First-principles data

GFN1-xTB (tight binding) predicts that a 2D sheet of Mo2S3Se has a calculated band gap of 1.25 eV. HSEsol predicts that SrMnCO2 (#47) (under uniaxial strain of +2% in the [100] direction) has a calculated band gap of 0.00 eV. DFT (r2SCAN) gives Sc2ZnO4 (scandium zinc oxide) (#160) a calculated band gap of 3.22 eV. HSE06@PBE gives LuAgZnP2 (lutetium silver zinc phosphide) (#156) (ε = +2% along [0001], all other strain components zero) a calculated band gap of 1.11 eV. WC gives Sr3O2Se (P-3m1) a calculated band gap of 1.49 eV. revTPSS predicts that Ta4WTiC6 (tantalum tungsten titanium carbide) (#12) (-1.2% biaxial strain parallel to (100)) has a calculated band gap of 0.00 eV. LAK gives SnSi5 (I-4m2) a calculated band gap of 0.79 eV. In the lab, unstrained NaBa3N (P63/mmc) shows a band gap of 0 eV (metallic, no gap). DFT (LDA) predicts that hexagonal antiperovskite NaBa3N (ε_biax = -3% in the (10-10) plane, all other strains zero) has a calculated band gap of 0.00 eV.